Calculations on Fe$_2$MoO$_6$ [I4$_1$md] with r2SCAN+U yield a net magnetic moment of 0.00 μB/atom. With r²SCAN, we obtain for Si$_6$B$_7$P$_7$H$_{36}$ [R3] an electronic permittivity by r2SCAN of 1.50. Calculations on Mn$_2$Al$_3$Si$_2$ [I4/mmm] (double counting: fixed, bands: pbesol, kelvin: 600) with PBEsol+DMFT at 600 K with a fixed double counting yield a magnetic ions' share of the states at the poorer edge of the gap by DMFT, taken as 0 if there is no gap or a wide band sets it of 0.00 %. Calculations on ScF$_3$ (scandium trifluoride) [P-31c] with r²SCAN yield a bulk modulus of 30 GPa. Measurements on ScF3 (Pm-3m) find a bulk modulus of 61 GPa (290 K, neutron powder diffraction).